First-principles data

trigonal Ba₂SrAg₆ [P3̄1m, No. 162], neutral Sr-on-Ba antisite (SrBa), pure-element reservoirs, 27-atom supercell
functional: r2SCAN+SOC
remark: doubtful: it includes the strain energy of another functional's geometry
formation energy E_f: 0.05 eV

trigonal GeBi₄Te₇ [P3̄m1, No. 164]
functional: HISS
calculated maximum bandgap in the neighbourhood of the Fermi energy: 1.035 eV
calculated gap between the highest occupied and lowest unoccupied levels: 1.035 eV
measured: band gap 0.21 eV (powder, temperature dependence of resistivity in the intrinsic region)

alpha-As2Te3 [C2/m], Cd substituting for As (6-fold site), 1 in 12
functional: r2SCAN+D3(BJ)
length of lattice vector a: 14.68 Å
length of lattice vector b: 3.984 Å
c lattice constant: 10.03 Å
average of the 6 shortest interatomic distances from the doping site: 2.975 Å
ΔV_atom/V_atom: -0.081 %

YScB4 [P6/mmm], Ca substituting for Y, 1 in 9
functional: vdW-DF3-opt2
substitution energy E_sub: 1.28 eV

TiTaSn4 [I4/mcm], neutral Ta vacancy, 24-atom cell
functional: HSEsol
density of states N(E) averaged over approximately EF ± 0.4 eV: 0.453 states/eV per atom

orthorhombic HfSnGe₂O₈ [Imm2, No. 44]
functional: r2SCAN+D3(BJ)
reciprocal of the direction-averaged inverse hole effective mass: 1.580 m₀

tetragonal Y₂ScAg(110) [P4/mmm, No. 123], 4.9 Å thick
functional: PBEsol
workfunction: 2.89 eV

cubic Fe₈Co₄SiGe₃ [P4̄3m, No. 215]
functional: PBEsol
D_calc: 8.747 g cm⁻³
mean nearest-neighbour (NN) spacing: 2.414 Å
length of lattice vector a: 5.607 Å
average distance between Ge and its 8 nearest neighbours: 2.437 Å
average distance between Si and its 8 nearest neighbours: 2.401 Å

orthorhombic Hf₄Mn₃Ir [Pmmm, No. 47]
functional: r2SCAN
volume: 16.1 Å³/atom

full-Heusler MnCo₂Sn, Mg replacing Sn (MgSn), substitution level 1/8
functional: r2SCAN
density of states N(E) averaged over approximately EF ± 0.4 eV: 0.686 states/eV per atom
spin polarization near the Fermi level: -11.60 %
net μ_spin per cell: 40.85 μ_B
max. atomic spin moment ms: 3.462 μ_B

trigonal Ti₆AlAs₂ [P31m, No. 157], neutral Al-on-As antisite (AlAs), calculated in a cell of 27 atoms
functional: PBEsol
density of states N(E) averaged over approximately EF ± 0.4 eV: 0.764 states/eV per atom

triclinic Pb₃Bi₂S₆ [P1̄, No. 2], neutral S vacancy (VS) (site 7 of 7), calculated in a cell of 44 atoms
functional: TASK
calculated maximum bandgap in the neighbourhood of the Fermi energy: 0.941 eV
calculated gap between the highest occupied and lowest unoccupied levels: 0.941 eV

SrCdAsI [R-3m], sheet, 1 layer
functional: HSE06+D3
calculated minimum direct energy gap: 1.449 eV

rhombohedral W₃Mo₂(0001) [R3̄m, No. 166], 13.6 Å thick
functional: r2SCAN+rVV10
calculated bandgap energy: 0.00 eV

In5Ga3N8 [Pm], S substituting for N (site 7 of 8), 1 in 16
functional: HSE06
calculated maximum bandgap in the neighbourhood of the Fermi energy: 0.969 eV
calculated gap between the highest occupied and lowest unoccupied levels: 0.000 eV

tetragonal K₂NaCdF₆(100) [I4/m, No. 87], 9.0 Å thick
functional: HSE06
workfunction: 8.71 eV

orthorhombic Sr₃InAlSi₂ [Imm2, No. 44]
functional: PET-MAD-S 1.6 (machine-learned potential)
remark: without LO-TO splitting
maximum zone-center phonon frequency (no LO-TO splitting): 362 cm-1

trigonal Ga₃Al₁₉In₂Sb₂₄ [P3, No. 143], dopants far apart
functional: HSE06
calculated maximum bandgap in the neighbourhood of the Fermi energy: 1.103 eV
calculated gap between the highest occupied and lowest unoccupied levels: 1.103 eV
binding energy Eb of the defect pair (negative for attraction): -0.004 eV

monoclinic Hg₂Zn₂STe₃(010) [Cm, No. 8], 8.7 Å thick
functional: HSE06
valence band maximum below the vacuum level: 5.82 eV

tetragonal Ir₂Rh(101) [P4/mmm, No. 123], 10.5 Å thick
functional: r2SCAN
E_surf: 2.78 J/m^2

orthorhombic CsHg₂InTe₄ [I222, No. 23], neutral Cs vacancy (VCs), pure-element reservoirs, 32-atom supercell
functional: optPBE-vdW
remark: doubtful: it includes the strain energy of another functional's geometry
formation energy E_f: 3.86 eV

Sc₂O₂ClBr, Se replacing Br (SeBr) in a sheet, substitution level 1/4
functional: HSE06
remark: doubtful
CBM depth below vacuum: 5.99 eV

tetragonal LaPtGa₃ [I4mm, No. 107]
functional: r2SCAN+SOC
calculated bandgap energy: 0.00 eV

cubic Ba₃BiO [Pm3̄m, No. 221], In replacing Bi (InBi), substitution level 1/8
functional: r2SCAN
remark: doubtful
substitution energy E_sub: 0.74 eV